Calculated properties

- BaNb2O6 (C2/m): HSE06 computed band gap 5.08 eV [measured: BaNb2O6 (C2221): band gap = 3.84 eV (powder, diffuse reflectance)]
- Al2As5GaIn2 (I-4m2), in the unit cell of In2GaAl2P5: TPSSh computed band gap 1.72 eV
- HSbSrZn (P3m1): TASK computed band gap 2.13 eV
- zincblende Si0.5Ge0.5, +1.5% (111) biaxial strain, out-of-plane dimension fixed: HSE06 computed band gap 1.09 eV [measured: Si0.5Ge0.5 (alloy, amorphous): optical gap = 1.43 eV (film, hydrogenated a-Si,Ge:H, about 50 at.% Ge, magnetron sputtered, Tauc plot)]
- NaO2Tb (I41/amd), under biaxial strain of -0.5% in the (001) plane: HSE06 computed band gap 4.51 eV
- TiZr2N3 (P63/mmc): HSE06 computed band gap 0.00 eV
- GeOPb3 (Imma): r2SCAN computed band gap 0.00 eV
- Nb2Ti2CN2 (Imm2): SG4 computed band gap 0.00 eV
- B4AsBi3 (I-42m): LAK computed band gap 1.03 eV
- AgAl2MgSr (Imm2), in the unit cell of SrMgInAl2: HSE06 computed band gap 0.00 eV
- S2Te4Ti3 (P3m1): HISS computed band gap 0.00 eV
- Pt3S3Se5Zr (Pm): r2SCANh computed band gap 0.83 eV